Calculated properties

| formula | symmetry | system | theory | remark | result | lab value |
|---|---|---|---|---|---|---|
| HfIrSn | F4̄3m | - | vdW-DF3-opt1 | - | lowest zone-center optical phonon frequency (negative if imaginary) 140.2 cm⁻¹ | - |
| MgTa2C | R3m | - | DFT-HSE06 | doubtful: it includes the strain energy of another functional's geometry | formation energy per atom -0.40 eV atom⁻¹ | - |
| In2Al2NSb3 | P3m1 | - | DFT-HSE06 | - | average volume per atom 26.9 Å³/atom | - |
| Ta2NbC3 | Immm | - | rSCAN | - | density of states N(E) averaged over approximately EF ± 0.2 eV 0.301 states/eV per atom | - |
| MoNb | Fd-3m | - | HSEsol | - | theoretical electronic band gap 0.00 eV | - |
| HfMoSn | I4/mmm | on the lattice of HfNbSn | DFT-r2SCAN | - | lowest zone-center optical phonon frequency (negative if imaginary) 59.91 cm⁻¹ | - |
| CsRbCaH₄ | I4mm | - | ωB97X | - | theoretical electronic band gap 9.00 eV | - |
| wurtzite BP | P63mc | -0.8% uniaxial strain along [0001] | DFT-HSE06 | - | theoretical electronic band gap 1.79 eV | unstrained BP (F-43m): band gap 2.0 eV (300 K) |